First-principles data

Sn5CdO6 [P4mm], at 4 GPa by PBE+D3(BJ) -> volume 15.8 Å³/atom
W<sub>2</sub>PtNi [No. 47], (001) biaxial strain, ε = +1.5% by DFT (PBE) -> volume 14.9 Å³/atom
W<sub>4</sub>SeTe<sub>7</sub> [No. 6], (001) biaxial strain, ε = -1.5% by PBE+D3(BJ) -> volume 23.9 Å³/atom
rutile NbO<sub>2</sub> [No. 136], pressurized to 6 GPa by revPBE -> volume 11.8 Å³/atom; vs experiment: NbO2 (I41/a) at ambient pressure: volume 11.72 Å³/atom (diffraction)
SnMoS<sub>4</sub> [No. 187], [0001] axis strained uniaxially by +4.5% by PBE+D3(BJ) -> volume 20.3 Å³/atom
Fe<sub>3</sub>Sn [No. 225], opposite spins on successive (110) layers by DFT (PBE) -> volume 13.6 Å³/atom; vs experiment: Fe3Sn (P63/mmc): volume 13.98 Å³/atom (diffraction)
LiBO2 [P21/c], at 6 GPa by PW91 -> volume 8.1 Å³/atom; vs experiment: LiBO2 (P21/c) at ambient pressure: volume 9.26 Å³/atom (diffraction)
InGaAlP<sub>3</sub> [No. 156], (0001) biaxial strain, ε = -3% by DFT (PBE) -> volume 21.7 Å³/atom
YSc<sub>2</sub>Ga<sub>2</sub>N<sub>5</sub> [No. 44], [001] axis strained uniaxially by +1.6% by r2SCAN+D3(BJ) -> volume 11.4 Å³/atom
anti-CdI2-type Ag<sub>2</sub>F by DFT (r2SCAN) -> volume 14.8 Å³/atom; vs experiment: volume 14.56 Å³/atom (diffraction)
HfNb4C5 [R-3m], +1.2% biaxial strain in the (0001) plane by r2SCAN+rVV10 -> volume 11.6 Å³/atom
cubic LaAlO<sub>3</sub>, pressurized to 12 GPa by PET-OMAD-S (machine-learned potential) -> volume 10.3 Å³/atom; vs experiment: LaAlO3 (Pm-3m) at ambient pressure: volume 11.08 Å³/atom (diffraction)
Cs<sub>2</sub>MgH<sub>2</sub>F<sub>2</sub> [No. 139], [001] axis strained uniaxially by +3% by DFT (LDA) -> volume 18.0 Å³/atom
SnGe<sub>2</sub>Te<sub>3</sub> [No. 71] by PET-OMat-S (machine-learned potential) -> volume 29.0 Å³/atom
W<sub>2</sub>SeTe<sub>3</sub> [No. 164], P-3m1 atomic arrangement with 5% mixed pairs by PBE+D3(BJ) -> volume 23.1 Å³/atom
HgBi3 [Pm-3m] by MACE-MPA-0 (machine-learned potential) -> volume 30.5 Å³/atom